formula; symmetry; case; method; result; expt.
(1 1 0)-oriented ThNbGe2 surface; Pnma; -; r2SCAN+rVV10; work function Φ 3.8 eV; -
In2AlP3; I-4m2; -; the study of doping limits (r2SCAN, against HSE06's band edges); "CBM energy minus n-type Fermi-level pinning energy -0.31 eV; lowest Fermi level attainable by p-type doping, referenced to the VBM -0.21 eV"; -
Ag8InGa7O16; C2/m; -; r2SCANh; E_form -1.4 eV/atom; -
(1 0 4)-oriented MgNi2Si2 surface; I4/mmm; no spin; DFT (r2SCAN); surface formation energy 1.4 J m⁻²; -
Ba2La2Se5; Cmce; -; hybrid DFT (HSE06); "calculated direct gap E_g^dir 2.17 eV; calculated energy gap including spin-orbit interaction 2.02 eV"; -
(1 0 0)-oriented MgPd6Sn surface; P4/mmm; -; DFT (r2SCAN); work function Φ 4.7 eV; -
(1 1 0)-oriented BeCdGe2As4 surface; I-4; -; DFT (r2SCAN); surface formation energy 0.7 J m⁻²; -
Zr3SnO7; P21; -; DFT (r2SCAN); "D_calc 5.16 g cm⁻³; decomposition energy ΔE_d (compound minus competing phases) 103 meV/atom; E_coh per atom 6.87 eV/atom"; -
Ni5S8; F-43m; -; r2SCAN+rVV10; volume per atom 16 A^3/atom; -
Be3As2 (beryllium arsenide); I41/acd; no spin; r2SCAN+rVV10; "D_calc 3.98 g cm⁻³; E_coh per atom 3.73 eV/atom"; -
Ba2Ta2O7; Cmcm; -; DFT (r2SCAN); "optical permittivity ε_opt 4.32; min ω_opt(Γ) 20 cm^-1; highest Γ-point phonon frequency including LO–TO splitting 869 cm^-1"; -
Ba2TaO4; I4/mmm; -; DFT (r2SCAN); "elongation of the equilibrium morphology 1; equilibrium crystal shape (ECS) flatness 1.78; dominant facet family's share of the equilibrium crystal shape (ECS) area 43 %; Wulff-shape surface energy Σγ_hkl A_hkl/ΣA_hkl 0.613 J m⁻²; ΔE_f (5 nm particle) -2.965 eV/atom; particle sphericity from the Wulff construction 0.87"; -
AgInTeSe; Cc; -; r2SCAN+rVV10; E_form -0.4 eV/atom; -
wurtz-kesterite Li2ZnSnS4; -; -; r2SCAN+rVV10; bulk modulus 44 GPa; -
(01-12)-oriented alpha-iron(III) oxide surface; R-3c; -; r2SCAN+U+rVV10; valence band maximum below the vacuum level 6.1 eV; Fe2O3 (hematite (alpha, corundum type), R-3c): ionisation energy 6.6 eV (film, photoelectron spectroscopy)
Be2C (beryllium carbide); Fm-3m; -; DFT (r2SCAN); net spin moment 0.0 μB per atom; -
Ta3SiN4; Pm-3m; -; DFT (r2SCAN); E_form -0.5 eV/atom; -
(1 1 -1)-oriented La2MgRu2 surface; C2/c; -; the study of adsorption in HSE06 (starting from r2SCAN's structures); E_ads(H) from HSE06 -1.133 eV; -
cubic hafnium pyrovanadate; Pa-3; -; G0W0 from r2SCAN; calculated direct–fundamental quasiparticle gap difference (G₀W₀, electron–hole interaction neglected) 0.02 eV; -
(1 0 0)-oriented Ca3IrZn2 surface; Pnma; -; DFT (r2SCAN); surface formation energy 0.7 J m⁻²; -
HfZrC2; R-3m; -; DFT (r2SCAN); volume per atom 13 A^3/atom; -
(1 0 2)-oriented Cu2AlBS4 surface; I-4; -; DFT (r2SCAN); surface formation energy 0.6 J m⁻²; -
Sr24W7AsO48; P-1; -; r2SCANh; calculated band gap E_g 0.8 eV; -
Sr2GeO4; P21/c; (001) surface; DFT (r2SCAN); surface formation energy 0.8 J m⁻²; -